Calculated properties

With r²SCAN+U, we obtain for a (101̄0) slab of Al₄NiBeO₈ in P6₃mc, no. 186 a surface energy per unit area of 1.9 J/m^2.
Calculations on a (001) slab of HgCu₂SiTeS₃ in Cm, no. 8 with DFT (r2SCAN) (remark: perhaps lowered by a distortion) yield a surface energy per unit area of 0.6 J/m^2.
With r²SCAN+rVV10, we obtain for ordered RbTe₀.₅S₀.₅ in R3m, no. 160 a K_0 of 14 GPa.
Calculations on ilmenite-type MnSnO3 in R-3 (element: Mn) with PBEsol+U+V (U and V by linear response) yield a PBEsol+U+V max. site moment of 4.21 Bohr magnetons.
Calculations on W₂Ag₂O₇ in Fd3̄m, no. 227 with r²SCAN+U yield a V/N of 12 Å^3/atom. Experiment gives W2Ag2O7 (P-1) a volume of 13.88 Å³/atom (diffraction).
Calculations on SrLi₄K₂Ge₂₄P₂₄ in P4/m, no. 83 with DFT (r2SCAN) yield a K_0 of 28 GPa.
With r²SCAN+rVV10, we obtain for ordered Ga₀.₈₇₅Al₀.₁₂₅Sb in F4̄3m, no. 216 a crystallographic density D_x of 5.42 g/cm3, a decomposition energy (negative if stable) of 1 meV/atom and a cohesive energy (E_coh) of 3.17 eV/atom.
Calculations on KNa11Rh6F36 in P3 with r²SCANh yield a V/N of 13 Å^3/atom.
Calculations on In₃La₇O₂ in Cmmm, no. 65 with DFT (r2SCAN) yield a crystallographic density D_x of 6.88 g/cm3, a decomposition energy (negative if stable) of 39 meV/atom, a cohesive energy (E_coh) of 4.77 eV/atom and a N(E_F) of 0.58 per eV per atom.
With DFT (r2SCAN), we obtain for TaSi₂ in Fddd, no. 70 an average surface energy of the equilibrium crystal shape of 1.92 J/m^2, a percentage of total facet area from the dominant form in the equilibrium morphology of 41 %, a flatness of the minimum-surface-energy crystal shape of 1.09, a crystal elongation from the Wulff construction of 1, a sphericity of the Wulff shape of 0.95 and a formation energy E_f of 5 nm NPs of -0.206 eV/atom.
With the study of doping limits (r²SCAN+rVV10, against HSE06's band edges), we obtain for In₂C₃N₆ in P321, no. 150 an E_pin(p-type) − E_VBM of 1.56 eV and an n-type Fermi-level limit below E_C of -0.58 eV.
With DFT (r2SCAN), we obtain for AuPdTi₆ in P4/mmm, no. 123 a net magnetization of 0.0 μB/atom.